## Ra2P (I4/mmm)
r2SCAN+D4 results
volume: 39.7 Å³ per atom

## KNaSr8Sn2Se6S2 (Pmmn)
r2SCAN results
volume: 31.4 Å³ per atom

## Mg22SnTe24 (Amm2)
r2SCAN results
volume: 34.2 Å³ per atom

## TiVC2 (No. 166)
r2SCAN+rVV10 results
volume: 9.4 Å³ per atom

## Li3B8N8 (No. 12)
r2SCAN+rVV10 results
volume: 9.1 Å³ per atom

## ZnGaAlGeN4 (I-4)
HSE06 results
volume: 11.1 Å³ per atom

## Nb3VO10 (No. 15)
r2SCAN results
volume: 13.7 Å³ per atom

## CuAu2NbSe4 (No. 111)
r2SCAN+rVV10 results
volume: 25.2 Å³ per atom

## InMoO2 (P21/m)
r2SCAN+rVV10 results
volume: 13.4 Å³ per atom

## MgAl2SiC3 (No. 61)
r2SCAN results
volume: 11.0 Å³ per atom

## Ba3Ge4Te (No. 140)
HSEsol results
volume: 32.4 Å³ per atom

## AlNbMoO6 (Cmmm)
r2SCAN+rVV10 results
volume: 10.5 Å³ per atom

## MgAl4O7 (No. 15)
HSEsol results
volume: 11.1 Å³ per atom

## Mg2Zn (No. 140)
r2SCAN results
volume: 19.4 Å³ per atom

## Pb4Sb5AsO18Br2 (No. 143)
HSE06+D3 results
volume: 16.1 Å³ per atom

## Li2O (No. 129)
r2SCAN results
volume: 7.9 Å³ per atom
observed: Li2O (Fm-3m): volume 8.26 Å³/atom (diffraction)

## NiHf3O8 (No. 1)
r2SCAN results
volume: 10.9 Å³ per atom

## Zr3Ni5Pt4 (No. 164)
r2SCAN results
volume: 14.6 Å³ per atom

## Ta2O5 (No. 12)
r2SCAN results
volume: 13.8 Å³ per atom
observed: Ta2O5 (Pmmm): volume 12.73 Å³/atom (diffraction)

## Be2NiAl2GeO8 (No. 11)
r2SCAN+U results
volume: 8.6 Å³ per atom

## RhPt2 (No. 164)
r2SCAN+rVV10 results
volume: 14.7 Å³ per atom

## Gd2Th2UO10 (R-3m)
r2SCAN results
volume: 13.8 Å³ per atom

## BaHgS2 (Pmc21)
r2SCAN results
volume: 29.0 Å³ per atom
observed: volume 27.86 Å³/atom (296 K, diffraction)

## Sr6Mg2Sb2Te5 (R-3m)
r2SCAN+rVV10 results
volume: 34.9 Å³ per atom

## Ho14Si3As13 (No. 164)
r2SCAN results
volume: 23.5 Å³ per atom

## W18C19 (P-6)
r2SCAN results
volume: 10.7 Å³ per atom

## Fr6ScSb3 (P21/m)
r2SCAN+rVV10 results
volume: 48.0 Å³ per atom

## Y7Pd2Au (No. 36)
BEEF-vdW results
volume: 27.7 Å³ per atom

## NiHg4 (No. 229)
r2SCAN+rVV10 results
volume: 21.9 Å³ per atom

## WSb2O6 (P21)
r2SCANh results
volume: 14.2 Å³ per atom
observed: WSb2O6 (P-1): volume 14.04 Å³/atom (295 K, diffraction)

## NiPt3Si4 (P21/m)
PBEsol results
volume: 14.2 Å³ per atom

## In2O(NH)(OH)Cl (No. 4)
HSE06+D3 results
volume: 12.5 Å³ per atom